Calculated properties

The (1 1 0) facet of GaP (d_slab = 7.7 Å) was studied in DFT-PBEsol, where its electron affinity χ equals 4.24 eV. When the (110) surface of GaP (F-43m) is measured, the electron affinity is 3.74 eV ((110) face, photoemission ionisation energy less the band gap).
Within PBE+D3(BJ), a two-dimensional (2D) nanosheet of ordered In0.75Ga0.25Se (space group P21/m, #11) (1-layer slab) (remark: doubtful) is found to have an electron affinity χ of 4.41 eV.
Within DFT (LDA), a two-dimensional (2D) nanosheet of α-SnO (N = 3 layers) is found to have an electron affinity χ of 4.27 eV. In experiments on SnO (P4/nmm), the electron affinity is 3.8 eV (printed film about 4 nm thick, UPS).
The (1 0 0) facet of stishovite (SiO2) (d_slab = 6.3 Å) was studied in DFT-PBE, where its electron affinity χ equals 4.04 eV. Measurements on SiO2 (amorphous) find an electron affinity of 0.9 eV (300 K, approximate).
Within HSE06@PBE, a two-dimensional (2D) nanosheet of ordered In0.75Ga0.25Se0.75S0.25 (space group Cm, #8) (1-layer slab) is found to have an electron affinity χ of 4.18 eV.
The (10-10) facet of rhombohedral AlF3 (d_slab = 4.3 Å) was studied in DFT-PBE, where its electron affinity χ equals 3.64 eV.
Within DFT-PBE, a sheet of Hf2TiSe6 (space group R-3) (1 layer) is found to have an electron affinity χ of 5.19 eV.
Within AM05, the (0001) surface of α-Ga2O3 (space group R-3c) (4.5 Å film) is found to have an electron affinity χ of 3.63 eV. Experiment gives Ga2O3 (C2/m) an electron affinity of 4 eV (approximate).
Within DFT-PBEsol, the (11-20) facet of AlBNSb (space group P3m1, #156) (d_slab = 5.1 Å) is found to have an electron affinity χ of 4.43 eV.
Within DFT-r2SCAN, the (11-20) surface of InGaAsBi (space group R3m) (6.6 Å film) is found to have an electron affinity χ of 4.28 eV.
A sheet of Pb2SO was studied in DFT-PBE, where its electron affinity χ equals 2.84 eV.
The (001) surface of SnF2 (space group P41212) (6.3 Å film) was studied in DFT (LDA), where its electron affinity χ equals 2.89 eV.
Within DFT (LDA), a two-dimensional (2D) nanosheet of HfPt3Se4Te4 (space group P3m1, #156) (1-layer slab) (remark: doubtful) is found to have an electron affinity χ of 5.23 eV.
A sheet of ZnSnS2 (space group R3m) (2 layers) was studied in PBE0@PBE (remark: doubtful), where its electron affinity χ equals 3.85 eV.
Within PBE+D3(BJ), the point defect Ge(S)[0] in a sheet of GeS2 (cell size N_atoms = 36) (remark: doubtful) is found to have an electron affinity χ of 4.42 eV.
Within SCAN, a two-dimensional (2D) nanosheet of PtS2 (space group P-3m1, #164) (N = 4 layers) is found to have an electron affinity χ of 4.86 eV.